Calculated properties

| compound | space group | case | theory | remark | result | experimental value |
|---|---|---|---|---|---|---|
| ordered Mo0.5W0.5Te2 | - | two-dimensional (2D) nanosheet | GGA-PBE | - | IP 4.1 eV | - |
| CoAg | R-3m, rhombohedral | - | LDA | doubtful: it includes the strain energy of another functional's geometry | formation energy 0.6 eV atom⁻¹ | - |
| HfTa | R-3m, rhombohedral | (11-20) surface plane, 7.6 Å thick | r²SCAN | - | E_vac − E_F 3.4 eV | - |
| rhombohedral BiI3 | R-3 | sheet, 4 layers | PBEsol+D3(BJ) | - | IP 6.1 eV | BiI3 (R-3): ionisation energy 6.3 eV (film, ultraviolet photoelectron spectroscopy) |
| C15 HfZn2 | Fd-3m | neutral Zn vacancy, 24-atom cell | GGA-PBE | doubtful: the average over energy may be far from the value at the Fermi level itself, and can even change the other way | average DOS within approximately ±0.4 eV of the Fermi level 0.967 states/eV per atom | - |
| ordered InGa0.5Al0.5O3 | P-6m2, hexagonal | neutral interstitial lithium, relative to the pure elements, supercell of 30 atoms | GGA-PBE | - | formation energy 0.3 eV | - |
| Sn2Ge2Hf3SiO16 | Pmm2, orthorhombic | - | GGA-PBEsol | - | reciprocal of the direction-averaged inverse hole effective mass 1.917 m₀; energy of mixing ΔE_mix (reference states: SnGeSi2O8 and SnGeHf2O8, both in space group Imm2) 33.82 meV atom⁻¹ | - |
| NbReSi | P-62m, hexagonal | (10-10) surface plane, 5.9 Å thick | CHGNet 0.3.0 (machine-learned potential) | - | specific surface energy 1.4 J/m² | - |
| BiSb3S2Te4 | Cm, monoclinic | (010) surface plane, 4.2 Å thick | LDA | - | specific surface energy 0.3 J/m² | - |
| Si2CGe | R3m, rhombohedral | - | GGA-PBEsol | - | length of lattice vector a 3.344 Å; cell parameter along the c axis 18.16 Å | - |
| RuRh | C2/m | (001) surface, 18.5 Å film | GGA-PBE | - | average nearest-neighbor distance ⟨d_NN⟩ 2.647 Å; slab thickness d between the centres of the outermost atoms 17.13 Å; minimum nearest-neighbour distance 2.587 Å | - |
| Re | P63/mmc | (0001) surface, 6.7 Å film | r²SCAN | - | average DOS within approximately ±0.2 eV of the Fermi level 0.969 states/eV per atom | - |
| HfCoNiSi2 | C2/m, monoclinic | aluminum incorporated on the silicon sublattice (next to 3 Co, 1 Ni and 1 Si), 1/12 substitution | r²SCAN | - | length of lattice vector a 10.37 Å; b-axis lattice constant 3.706 Å; cell parameter along the c axis 7.414 Å; average distance from the dopant site to its 5 nearest neighbors 2.302 Å; ΔV_atom/V_atom 0.778 % | - |
| Pt3S3Te2Se | - | two-dimensional (2D) nanosheet | GGA-PBE | - | formation energy -0.3 eV atom⁻¹ | - |
| Ge | - | (111) surface plane, 6.7 Å layer with hydrogen surface passivation | GGA-PBEsol | - | conduction band minimum below the vacuum level 4.1 eV | - |
| NiAs | - | (11-20) film, about 7 Å thick, with Co for the outermost Ni | GGA-PBEsol | - | E_vac − E_F 5.0 eV | - |